At the r²SCAN+D4 level, kermesite (Sb$_{2}$OS$_{2}$) shows a volume of 22.4 Å³/atom. Experiment gives it a volume of 21.36 Å³/atom (diffraction).

According to r²SCAN+rVV10, HgAuI$_{3}$ in Cc (spin-paired calculation) has a volume of 38.0 Å³/atom.